Calculated properties

r2SCAN+D3(BJ) run on tetragonal CsRbCa₂Bi₂ in P4mm, no. 99 (remark: doubtful: it includes the strain energy of another functional's geometry) finished: formation energy = -0.91 eV per atom
DFT (LDA) run on trigonal RuIr₂Co₂ in P-3m1, no. 164, magnetic ordering: 120° spiral finished: highest spin magnetic moment among all atomic sites = 1.012 μB, ΔE with respect to the parallel-spin start = 191.8 meV per Co atom
DFT (r2SCAN) run on trigonal K₂TiN₂ in P-3m1, no. 164, under biaxial strain of +2.4% in the (0001) plane finished: a-axis lattice constant = 3.251 angstrom, c lattice constant = 10.54 angstrom, density ρ = 2.651 g/cc, mean nearest-neighbor separation = 2.336 angstrom, minimum first-shell distance around K = 2.623 angstrom, largest K–ligand distance in the first coordination shell = 2.623 angstrom
SevenNet-l3i5 (machine-learned potential) run on Pd5Ag4 in I4/m finished: formation energy = 0.00 eV per atom
GLLB-SC run on rhombohedral ordered GaTe₀.₂₅Se₀.₇₅ in R3m, no. 160 finished: me* = 0.16 mₑ
DFT (PBEsol) run on Hf4AuIn3 in I4/mmm finished: electronic DOS in a window of about ±0.2 eV centered on the Fermi energy = 0.721 states/eV per atom
DFT (PBEsol) run on hexagonal MgAlB₄ in P6/mmm, no. 191 finished: atomic volume = 8.9 Å^3/atom
hybrid DFT (HSE06) run on trigonal Nb₃CrAl₂B₂ in P3m1, no. 156, lattice parameters set to Nb₃CrAl₂C₂ values finished: electronic DOS in a window of about ±0.2 eV centered on the Fermi energy = 0.371 states/eV per atom
GW (G0W0@r2SCAN) run on rhombohedral In₄Al₂P₃Sb₂As in R3, no. 146 finished: calculated direct band gap = 0.542 eV
DFT (r2SCAN) run on orthorhombic AuCdGa₂ in Cmcm, no. 63 finished: electronic DOS in a window of about ±0.2 eV centered on the Fermi energy = 0.299 states/eV per atom
hybrid DFT (HSE06) run on orthorhombic Ta₆V₂Au in Immm, no. 71 finished: calculated band-gap energy = 0.00 eV
DD-r2SCANH run on NaLiRaSnSe4 in I-4, -2.4% biaxial strain in the (001) plane finished: calculated band-gap energy = 3.55 eV
WC run on Ta4Pd in I4/m, at 7.5 GPa finished: electronic DOS in a window of about ±0.2 eV centered on the Fermi energy = 0.880 states/eV per atom
hybrid DFT (HSE06) run on PdGeSi in P4/nmm finished: calculated band-gap energy = 0.00 eV
hybrid DFT (HSE06) run on hexagonal BaPt₃Cu₂ in P6/mmm, no. 191, uniaxial strain ∥ [0001]: -1.2% finished: electronic DOS in a window of about ±0.2 eV centered on the Fermi energy = 0.218 states/eV per atom, strain energy per atom = 1.406 meV atom⁻¹, uniaxial stress σ (positive in tension) = -2.182 GPa
r2SCAN+D3(BJ) run on Ga2Al4P5As in Cm (remark: doubtful: it includes the strain energy of another functional's geometry) finished: formation energy = -0.64 eV per atom
DFT (PBEsol) run on tetragonal Fe₂CoPd₉ in P4/mmm, no. 123, +6.75% shear deformation between [001] and [100] finished: mean nearest-neighbor separation = 2.605 angstrom, minimum first-shell distance around Pd = 2.600 angstrom, largest Pd–ligand distance in the first coordination shell = 2.800 angstrom
PET-MAD-S 1.6 (machine-learned potential) run on orthorhombic La₂YSbAs in Pmc2₁, no. 26 finished: B0 = 59 GPa
DFT (PBEsol) run on tetragonal Mn₃CoGa₄ in P4/mmm, no. 123 finished: magnetic moment per atom = 0.90 μ_B/atom
OFR2 run on orthorhombic ordered Ge₀.₇₅Si₀.₂₅ in Imm2, no. 44 finished: atomic volume = 21.8 Å^3/atom
rev-vdW-DF2 run on orthorhombic CN₆O in Pnma, no. 62, 4 GPa finished: atomic volume = 11.0 Å^3/atom [measured: CN6O (Pnma) at ambient pressure: volume = 13.58 Å³/atom (150 K, diffraction)]
HSE03+SOC run on triclinic C₄H₅N₃Se in P-1, no. 2 finished: me* = 1.86 mₑ
DFT (PBEsol) run on MgZn3Te4 in P-4m2 finished: atomic volume = 29.3 Å^3/atom
MGGAC run on tetragonal CrCoPt₂ in P4/mmm, no. 123 finished: magnetic moment per atom = 1.30 μ_B/atom
DFT (r2SCAN) run on monoclinic Hf₂Nb₂Si₃ in C2/m, no. 12 finished: formation energy = -0.46 eV per atom
HSE12s run on L12 TiPd₃ in Pm-3m, no. 221, -3.6% [111] uniaxial strain, lateral dimensions fixed finished: calculated band-gap energy = 0.00 eV
hybrid DFT (HSE06) run on americium(III) oxychloride (AmOCl), 2D form (remark: doubtful) finished: electron affinity = 4.39 eV
DFT (r2SCAN) run on hexagonal Cu₆CoNi in P-6m2, no. 187 (remark: doubtful) finished: spin polarization P close to the Fermi level = -26.18 %
rev-vdW-DF2 run on monoclinic ZrSn₂S₄Se₂ in C2/m, no. 12 (remark: doubtful: the gap is so narrow that the bands may be inverted) finished: hole effective mass (harmonic mean over directions) = 0.570 mₑ
DFT (LDA) run on tetragonal Co₃Cd₂ in P4/mmm, no. 123 finished: magnetic moment per atom = 0.80 μ_B/atom
optB88-vdW run on TiMo3 in Fm-3m, at 5 GPa finished: electronic DOS in a window of about ±0.2 eV centered on the Fermi energy = 0.764 states/eV per atom, mean Fermi velocity ⟨vF⟩ = 5.977 10⁵ m/s
SevenNet-0 (machine-learned potential) run on tetragonal LaNi₂Al₂ in P4/nmm, no. 129 finished: atomic volume = 17.8 Å^3/atom